First-principles data

At the GGA-PBEsol level, Ge substituting for Si in SiO2 (space group Fddd) (1 in 12) shows a lattice constant a of 4.756 Å, a b-axis lattice constant of 9.537 Å, a c lattice constant of 14.85 Å, a mean dopant-site bond length (CN = 4) of 1.730 Å and a relative change in mean atomic volume of 1.405 %.
According to GGA-PBE, hP12-B2W has a lattice constant a of 3.019 Å and a c lattice constant of 14.06 Å. Measurements on it find a = 2.985, c = 13.878 Å (W2B5 type, arc-melted, X-ray powder diffraction).
According to GGA-PBEsol, a Ge_Si center (next to 2 Co, 2 Ni and 6 Si) in CoNi3Si8 (space group Cmmm, #65) (12.5% Ge) has a lattice constant a of 7.629 Å, a b-axis lattice constant of 10.76 Å, a c lattice constant of 3.818 Å, a mean dopant-site bond length (CN = 10) of 2.561 Å and a relative change in mean atomic volume of 2.195 %.
According to r²SCAN, a Cl_Se center in Pb3S2Se (space group I4/mmm, #139) (1 in 5) has a lattice constant a of 4.280 Å, a c lattice constant of 18.15 Å, a mean dopant-site bond length (CN = 6) of 3.131 Å and a relative change in mean atomic volume of 0.333 %.
At the GGA-PBEsol level, NbMo (space group R-3m) shows a lattice constant a of 4.522 Å, a c lattice constant of 5.509 Å, a volumetric mass density of 9.642 g/cm³, a mean nearest-neighbour distance of 2.755 Å and an average distance from Mo to its 8 nearest neighbors of 2.764 Å.
At the GGA-PBEsol level, O3W (space group Pmmn, #59) (under -1% of biaxial strain in the (100) plane) shows a lattice constant a of 5.284 Å, a b-axis lattice constant of 5.355 Å and a c lattice constant of 3.875 Å.
At the GGA-PBE level, ordered Co2Hf0.5Zr0.5Si2 (space group Cmmm, #65) shows a lattice constant a of 5.283 Å, a b-axis lattice constant of 9.637 Å and a c lattice constant of 5.282 Å.
At the GGA-PBE level, a Sb_As center in ordered InAs0.5P0.5 (space group P-4m2, #115) (1 in 8) shows a lattice constant a of 4.311 Å, a c lattice constant of 6.112 Å, a mean dopant-site bond length (CN = 4) of 2.799 Å and a relative change in mean atomic volume of 1.363 %.
At the r²SCAN level, K3NaCr2O8 (space group P-3m1) shows a lattice constant a of 5.822 Å and a c lattice constant of 7.487 Å. Experimentally, it has a = 5.857, c = 7.521 Å (X-ray diffraction).
According to GGA-PBE, Zr substituting for In in InGaO3 (space group R32) (1 in 8) has a lattice constant a of 5.361 Å, a c lattice constant of 14.20 Å, a mean dopant-site bond length (CN = 6) of 2.136 Å and a relative change in mean atomic volume of 1.192 %.
At the r²SCAN+D3(BJ) level, a Se_Cl center in CaCl2 (space group R-3m, #166) (1 in 32) shows a lattice constant a of 4.125 Å, a c lattice constant of 16.60 Å, a mean dopant-site bond length (CN = 3) of 3.025 Å and a relative change in mean atomic volume of -0.491 %.
According to GGA-PBE, HfO4Si (space group Cmmm, #65) has a lattice constant a of 6.388 Å, a b-axis lattice constant of 6.580 Å, a c lattice constant of 2.974 Å, a volumetric mass density of 7.188 g/cm³, a mean nearest-neighbour distance of 1.863 Å and an average distance from Hf to its 6 nearest neighbors of 2.074 Å. As measured, HfO4Si (hafnon, zircon type, I41/amd) has a density of 6.976 g/cm³ (from X-ray cell).
At the GGA-PBE level, CGeSi2 (space group R3m, #160) shows a lattice constant a of 3.433 Å, a c lattice constant of 18.07 Å, a volumetric mass density of 3.803 g/cm³, a mean nearest-neighbour distance of 2.047 Å and a separation of the closest pair of atoms of 1.917 Å.
At the GGA-PBEsol level, CdLu2S4 (space group I41/amd, #141) shows a lattice constant a of 7.745 Å and a c lattice constant of 10.95 Å.
According to GGA-PBEsol, Pb2SeTe (space group P-1) has a lattice constant a of 4.429 Å, a b-axis lattice constant of 7.655 Å and a c lattice constant of 11.71 Å.
At the GGA-PBE level, InN3Sc2 (space group P-3m1, #164) shows a lattice constant a of 3.255 Å, a c lattice constant of 7.870 Å, a volumetric mass density of 5.675 g/cm³, a mean nearest-neighbour distance of 2.273 Å and an average distance from In to its 6 nearest neighbors of 2.336 Å.
At the GGA-PBEsol level, CoNiSi4 (space group P4/mmm) shows a lattice constant a of 3.776 Å and a c lattice constant of 5.324 Å.
According to GGA-PBE, Cu3Al4 (space group C2/m) has a lattice constant a of 8.823 Å, a b-axis lattice constant of 2.873 Å, a c lattice constant of 7.864 Å, a volumetric mass density of 5.005 g/cm³, a mean nearest-neighbour distance of 2.596 Å and a β angle of the conventional unit cell of 96.42 deg.
At the GGA-PBEsol level, Sb substituting for Si (9-fold site) in alpha-Ta5Si3 (space group I4/mcm) (8.33% Sb) shows a lattice constant a of 6.551 Å, a c lattice constant of 11.88 Å, a mean dopant-site bond length (CN = 9) of 2.698 Å and a relative change in mean atomic volume of 1.912 %.
At the GGA-PBEsol level, GeN2Zn (space group R3m, #160) (under -0.8% of biaxial strain in the (0001) plane (on the ordered crystal's own axes)) shows a lattice constant a of 3.158 Å and a c lattice constant of 15.81 Å.
At the r²SCAN level, ordered ScGa0.5Al0.5O3 (space group Cm, #8) shows a lattice constant a of 11.79 Å, a b-axis lattice constant of 3.055 Å and a c lattice constant of 6.360 Å.
According to GGA-PBE, SrI2 (space group Fm-3m) has a lattice constant a of 8.047 Å.
According to GGA-PBEsol, TiMoSi2 (space group Imm2) has a lattice constant a of 3.084 Å, a b-axis lattice constant of 7.870 Å, a c lattice constant of 4.736 Å, a volumetric mass density of 5.779 g/cm³, a mean nearest-neighbour distance of 2.564 Å and a separation of the closest pair of atoms of 2.557 Å.
According to GGA-PBE, a Pd_Ni center (next to 4 Co, 4 Fe and 4 Ni) in Co3Fe2Ni3 (space group P-4m2, #115) (16.7% Pd) has a lattice constant a of 3.613 Å, a c lattice constant of 6.995 Å, a mean dopant-site bond length (CN = 12) of 2.563 Å and a relative change in mean atomic volume of 3.120 %.